Computed values

trigonal RbVMo2O8 (P-3m1)
functional: r2SCAN+U
magnetic moment: 0.00 μB/atom

O'-form P2O5
functional: r2SCAN+rVV10
density: 2.98 g/cm³
energy relative to competing phases: -256 meV atom⁻¹
cohesive energy Ec: 5.21 eV per atom
expt.: density 2.93 g/cm³ (orthorhombic); P2O5 (hexagonal, R3c): cohesive energy 4.9512 eV per atom (0 K)

orthorhombic Lu2TiO5 (Cmcm)
functional: an optimally tuned hybrid with spin-orbit coupling
calculated electronic band gap: 5.43 eV

monoclinic NaSmCoWO6 (P21)
functional: r2SCAN+U+rVV10
density: 7.32 g/cm³
energy relative to competing phases: -17 meV atom⁻¹

trigonal ZnHfN2 (P3m1), carriers: electrons
functional: a thermal average over PBEsol's bands (fitted to HSE06's, with spin-orbit coupling)
m*_cond (electrons, HSE06 bands): 0.875 m_0

triclinic Hf3SnO8 (P-1)
functional: r2SCAN meta-GGA
density: 9.34 g/cm³
energy relative to competing phases: 42 meV atom⁻¹
cohesive energy Ec: 7.05 eV per atom

monoclinic Nb2O3 (C2/c)
functional: HSE06 hybrid DFT
calculated electronic band gap: 0.00 eV

cubic CaNi7O12 (Im-3)
functional: r2SCAN meta-GGA
mean atomic volume: 9.0 Å³ per atom

Heusler Co2FeGe(110) slab (Fm-3m)
functional: r2SCAN+rVV10
workfunction: 4.83 eV

monoclinic Mg3Ta2O8 (C2/c)
functional: HSE06 hybrid DFT
enthalpy of formation: -2.90 eV per atom

tetragonal Bi2OS2 (P4/nmm)
functional: vdW-DF3-opt2
density: 7.55 g/cm³
energy relative to competing phases: -6 meV atom⁻¹

tetragonal ZnAl2S4 (I-4)
functional: r2SCAN meta-GGA
mean atomic volume: 20.9 Å³ per atom
expt.: ZnAl2S4 (Fd-3m): volume 17.88 Å³/atom (diffraction)